DFT results

| compound | space group | case | theory | remark | result | expt. |
|---|---|---|---|---|---|---|
| MgCo6Si4Ge2 | P3m1 | -1% biaxial strain in the (0001) plane | SevenNet-l3i5 (machine-learned potential) | - | cell volume per atom 12.2 A^3/atom | - |
| AlBAs2 | C2/m | - | rev-vdW-DF2 | - | average As-site bond length (first coordination sphere) 2.131 angstrom | - |
| ThAl | Cmcm | +3.6% uniaxial deformation along [100], cell otherwise fixed | r2SCAN meta-GGA | - | average nearest-neighbor distance 2.944 angstrom; shortest Th nearest-neighbour distance 3.227 angstrom; maximum first-shell bond length around thorium 3.369 angstrom | - |
| TiTaVSi6 | P2 | - | DFT (PBEsol) | - | cell volume per atom 13.6 A^3/atom | - |
| ditantalum pentoxide | Pmmn | - | DFT (PBEsol) | - | calculated energy band gap 2.27 eV | Ta2O5 (phase not stated): band gap 4.2 eV (300 K) |
| W3Fe | R-3m | - | DFT (PBE) | - | N(E) within ~0.2 eV of E_F 0.773 states/eV per atom; avg. Fermi velocity v_F 4.576 10⁵ m/s; spin polarization near the Fermi level 29.94 %; maximum spin magnetic moment on a single atom 2.203 Bohr magnetons | - |
| titanium | Fm-3m | - | DFT (PBEsol) | - | cell volume per atom 16.6 A^3/atom | Ti (P63/mmc): volume 17.64 Å³/atom (diffraction) |
| IrCo2Ni | P3m1 | +1% uniaxial strain parallel to [1-100] | PET-OMat-S (machine-learned potential) | - | cell volume per atom 12.1 A^3/atom | - |
| AgAuCu2Sn4 | P3m1 | - | SevenNet-l3i5 (machine-learned potential) | - | bulk modulus K 68 GPa | - |
| LaGa2 | P6/mmm | +1.5% isotropic strain within the (0001) plane | DFT (PBEsol) | - | strain along the (0001) plane normal -1.171 % | - |
| CdSb | Pbca | -1.5% biaxial strain in the (001) plane | MACE-MPA-0+D3(BJ) (machine-learned potential) | - | strain energy E_s 3.137 meV/atom; average in-plane normal stress (+ tensile, − compressive) -1.165 GPa | - |
| Zr3PtSi4 | Pm | - | DFT (PBE) | - | cell volume per atom 17.5 A^3/atom | - |
| HoMn6Ge6 | P6/mmm | - | DFT (PBE) | - | formation energy from the elements -0.31 eV/atom | - |
| MnAlSn | P4/nmm | - | SevenNet-l3i5 (machine-learned potential) | - | elastic stiffness constant C44 27.14 GPa; Voigt-Reuss-Hill Poisson ratio ν_VRH 0.240; isotropic aggregate V_P 4.301 km/s; polycrystalline shear wave velocity 2.514 km/s; Debye temperature derived from elastic moduli 322.2 K | - |
| Fe2CS | Pmc21 | - | DFT (PBEsol) | - | cell volume per atom 9.7 A^3/atom | - |
| PdAgSn8 | C222 | - | MACE-MPA-0 (machine-learned potential) | - | cell volume per atom 25.5 A^3/atom | - |
| NbW3S4Se4 | Pm | -0.75% uniaxial strain parallel to [010] | GFN1-xTB (tight binding) | - | cell volume per atom 17.5 A^3/atom | - |
| zinc-blende cadmium monosulfide | F-43m | - | DFT (PBE) | - | Voigt-Reuss-Hill Poisson ratio ν_VRH 0.355; isotropic aggregate V_P 4.098 km/s; polycrystalline shear wave velocity 1.944 km/s; Debye temperature derived from elastic moduli 219.3 K | CdS (P63mc): Poisson's ratio 0.38, Debye temperature 215 K (from elastic constants, low-temperature limit, T = 0); CdS (hexagonal, point group 6mm, P63mc): longitudinal speed of sound 4500 m/s (single crystal, extensional mode); CdS (wurtzite, P63mc): transverse speed of sound 1.84 km/s |
| ScYO3 | R3c | - | MACE-MPA-0+D3(BJ) (machine-learned potential) | - | formation energy from the elements -3.76 eV/atom | - |
| PbGeCTe | - | two-dimensional crystal, biaxially strained in plane by -1% | rSCAN | doubtful | N(E) within ~0.2 eV of E_F 0.209 states/eV per atom | - |
| VNiF | R3m | -1.5% isotropic strain within the (0001) plane | DFT (PBEsol) | - | cell volume per atom 10.6 A^3/atom | - |
| tetragonal zirconium(IV) oxide | - | +2% uniaxial strain parallel to [110] | DFT (PBEsol) | - | cell volume per atom 11.2 A^3/atom | unstrained ZrO2 (P42/nmc): volume 11.13 Å³/atom (diffraction) |
| ordered Hg0.5Zn0.5Ga2S4 | C2 | pressurized to 6 GPa | r2SCAN meta-GGA | - | conduction-band effective mass 0.22 m_e | - |
| NbMo3 | R-3m | - | r2SCAN meta-GGA | - | cell volume per atom 16.2 A^3/atom | - |